Computed values

Within DFT-LDA, W3Si4 (space group I4/mmm) (+1.12% shear strain between [110] and [001]) is found to have a density of states within about 0.2 eV of the Fermi level of 0.171 states/eV per atom.
Experimentally, unstrained WP2 (Cmc21) has a band gap of 0 eV (a metal, no gap). WP2 (space group C2/m) (-1.5% biaxial strain in the (100) plane) was studied in r2SCAN+SOC, where its calculated band gap equals 0.00 eV.